Computed values

formula & symmetry & case & experiment & theory & remark & result \\
\hline
NbPtS$_{4}$ & No. 10 & at 6 GPa & - & GGA-PBE & - & DOS within ~0.2 eV of E$_{F}$ 0.632 states/eV per atom \\
MnTiO$_{4}$ & No. 65 & +0.8% biaxial strain in the (100) plane & - & CHGNet 0.3.0 (machine-learned potential) & - & strain-induced change in total energy 1.410 meV/atom; average in-plane stress (tensile positive) 2.634 GPa \\
MgMnO$_{2}$ & No. 8 & - & - & GGA-PBE & doubtful & hole effective mass (harmonic mean over directions) 3.709 mₑ \\
CoCuAl & No. 74 & at 12 GPa & - & GGA-PBEsol & - & cell parameter a 4.503 Å; cell parameter along the b axis 4.617 Å; c lattice constant 6.605 Å; density 7.230 g/cm³; mean NN distance 2.410 Å; shortest bond length from Co to its first coordination sphere 2.308 Å \\
Hf4Co7Ge6 & Im-3m & -2.4% biaxial strain in the (110) plane & - & PET-OMat-S (machine-learned potential) & - & volume 14 Å3/atom \\
GeSi2O6 & C2 & +3% uniaxial strain along [100] & - & rigid-ion Morse (force field) & - & min. optical phonon freq. at Γ (imag. as negative) 113.8 cm^-1 \\
CuPt-ordered GaAlAs$_{2}$ & - & +1.2% biaxial strain in the (0001) plane & - & HSE06@PBE & - & calculated direct band gap 1.103 eV \\
B2 NiMn & - & -3% uniaxial strain along [111] & - & revPBE & - & DOS within ~0.2 eV of E$_{F}$ 0.742 states/eV per atom; mean carrier speed at the Fermi energy 3.604 10⁵ m/s; spin polarization near E$_{F}$ -55.13 %; largest atomic spin magnetic moment 3.570 μ_B; strain-induced change in total energy 9.717 meV/atom; longitudinal stress in uniaxial tension (+) or compression (−) -8.264 GPa \\
Ni$_{3}$PtSeTe$_{3}$ & No. 156 & - & - & GGA-PBEsol & - & density 9.660 g/cm³; mean NN distance 2.592 Å; cell parameter a 3.978 Å; c lattice constant 10.45 Å; avg. NN distance at the Ni site (8 neighbors) 2.618 Å \\
MgCd$_{5}$Se$_{3}$Te$_{3}$ & No. 156 & - & - & GGA-PBEsol & without LO-TO splitting & highest Γ-point phonon frequency 254 cm^-1 \\
VMoS$_{2}$Se$_{2}$ & No. 187 & - & - & GGA-PBE & - & DOS within ~0.2 eV of E$_{F}$ 0.212 states/eV per atom; spin polarization near E$_{F}$ -7.00 %; largest atomic spin magnetic moment 1.004 μ_B \\
BaPbHf$_{2}$O$_{6}$ & No. 123 & +2.25% biaxial strain in the (110) plane & - & GGA-PBEsol & - & volume 15 Å3/atom \\
Ga$_{2}$PSb & No. 115 & - & - & PBEsol+D3(BJ) & - & calculated energy gap 0.2 eV \\
Hf$_{2}$VNbO$_{8}$ & No. 25 & - & - & PBE+U & - & largest atomic spin magnetic moment 1.857 μ_B \\
Ga$_{3}$AsBi$_{2}$ & No. 44 & on the lattice of Ga3AsSb2 & - & GGA-PBE & - & calculated energy gap 0.0 eV \\
Sr2PbO4-type Cd$_{2}$SnO$_{4}$ & - & - & volume = 12.51 Å³/atom (diffraction) & r²SCAN & - & volume 13 Å3/atom \\
WMo$_{3}$Se$_{3}$Te$_{5}$ & No. 6 & - & - & r²SCAN & - & DOS within ~0.4 eV of E$_{F}$ 0.254 states/eV per atom \\
scheelite ZrGeO$_{4}$ & - & +1.5% uniaxial strain along [001] & - & GGA-PBEsol & - & effective mass of electrons 0.86 mₑ \\
Ca$_{2}$TiRuO$_{6}$ & No. 87 & - & - & GGA-PBE & - & formation enthalpy -2.5 eV/atom \\
LiInO$_{2}$ & No. 194 & - & LiInO2 (tetragonal, I41/amd): band gap = 4.0 eV (powder, UV-vis diffuse reflectance) & GW (G0W0 from PBEsol) & - & calculated energy gap 3.2 eV \\
TaNb3P4 & Pmm2 & - & - & GGA-PBE & - & cell parameter a 3.332 Å; cell parameter along the b axis 3.343 Å; c lattice constant 11.47 Å; density 7.585 g/cm³; mean NN distance 2.541 Å \\
HfTiO$_{4}$ & No. 141 & - & - & GGA-PBE & - & calculated direct band gap 3.660 eV \\
anatase TiO2 & I41/amd & +1% biaxial strain in the (001) plane & unstrained TiO2 (anatase, I41/amd): electronic permittivity = 6.25 (single crystal, from square of refractive index), refractive index = 2.52, size of the birefringence = 0.073 (at 589 nm) & r2SCAN+D3(BJ) & - & min. optical phonon freq. at Γ (imag. as negative) 124.1 cm^-1; mean clamped-ion dielectric constant 6.036; n$_{avg}$ (long-wavelength limit, mean over directions) 2.457; birefringence (n$_{e}$ − n$_{o}$) -0.082 \\
GaAlAsSb & No. 156 & -0.5% uniaxial strain along [1-100] & - & r²SCAN & - & strain-induced change in total energy 0.203 meV/atom; longitudinal stress in uniaxial tension (+) or compression (−) -0.499 GPa \\